Calculated properties

Crystal	Space group	System	Theory	Remark	Formation energy [eV/atom]	expt.
Cd₃SSe₂	Cc	-	hybrid DFT (HSE06)	-	-0.77	-
Ni₂Se₃	R-3	-	mBEEF	doubtful: it includes the strain energy of another functional's geometry	-0.21	-
Ni₃Co	P4/mmm	-	vdW-DF2	doubtful: it includes the strain energy of another functional's geometry	0.10	-
Pd₂ZrHf₃	P4mm	-	optB88-vdW	doubtful: it includes the strain energy of another functional's geometry	-0.53	-
ZnHgBe₂Se₄	Cm	-	hybrid DFT (HSE06)	-	-0.67	-
Si₂OSe₃	C2/m	-	rVV10	-	-0.82	-
BiNiSe	P2₁3	-	optB86b-vdW	doubtful: it includes the strain energy of another functional's geometry	-0.27	-
CsHBr₂	I4/mcm	-	PET-MAD-S 1.6 (machine-learned potential)	-	-1.29	-
Ca₃La₆B₂CSn₃	C2/m	-	DFT (r2SCAN)	-	-0.47	-
Mg2Si	Fm-3m	-	PET-OMat-S (machine-learned potential)	-	-0.15	formation enthalpy = -67 kJ/mol, or -0.23 eV/atom
CuScSr₂O₆	Fm-3m	-	MS2	doubtful: it includes the strain energy of another functional's geometry	-2.14	-
Zn₃HgCd₂S₆	Pm	-	DFT (r2SCAN)	-	-0.78	-
Nb₄Li₄SO₇	Cm	-	MACE-MPA-0+D3(BJ) (machine-learned potential)	-	-2.28	-
TiHfSr₂O₆	I4/m	-	DFT-PBEsol	-	-3.39	-
Ga4P3Sb	Cm	-	DFT-PBEsol	-	-0.29	-
B27 TiSi	-	-	DFT (LDA)	doubtful: it includes the strain energy of another functional's geometry	-0.85	formation enthalpy = -39.2 kcal/mol, or -0.85 eV/atom (298 K)
Sn₄GeTe₅	I4	-	DFT (LDA)	doubtful: it includes the strain energy of another functional's geometry	-0.19	-
TaZr₂Se₄STe	Cm	-	r2SCAN+D3(BJ)	-	-1.28	-
Sn₂Mn₂Cu	Pmma	-	hybrid DFT (HSE06)	-	0.03	-
YCaNa₃S₄	P-43m	-	DFT-PBEsol	-	-1.33	-
Mo₅Nb₂TaC₈	Pm	-	PET-OMAD-S (machine-learned potential)	-	-0.27	-
SrCa7Ni4	P1	-	vdW-DF-cx	doubtful: it includes the strain energy of another functional's geometry	-0.06	-
La₂PTe	Pmmn	-	hybrid DFT (HSE06)	-	-1.87	-
Ge₅Si₇	Pmm2	-	hybrid DFT (HSE06)	-	0.02	-
ZrSrPI	R3m	-	DFT-PBEsol	-	-1.16	-
GaMg₂	P6₃/mmc	-	PET-MAD-S 1.6 (machine-learned potential)	-	-0.05	GaMg2 (P-62c): formation enthalpy = -27.2 kJ/mol (derived from measured fusion and liquid mixing enthalpies, fusion and mixing calorimetry)
ScHfCu	I4mm	-	hybrid DFT (HSE06)	doubtful: it includes the strain energy of another functional's geometry	-0.06	-
PbB₂O₃F₂	P31m	2D form, 1-layer	rev-vdW-DF2	-	-2.32	-
HgCd₂MgSeTe₃	P1	-	PET-MAD-S 1.6+D3(BJ) (machine-learned potential)	-	-0.62	-
GaInAg₂GeO₆	C2	-	DFT (LDA)	doubtful: it includes the strain energy of another functional's geometry	-1.47	-
Zn₂Pd₂Ca	I4/mmm	-	DFT (r2SCAN)	-	-0.61	-
ScIBr	P2₁/m	2D form, 1-layer	HSE06+D3(BJ)	doubtful: it includes the strain energy of another functional's geometry	-1.61	-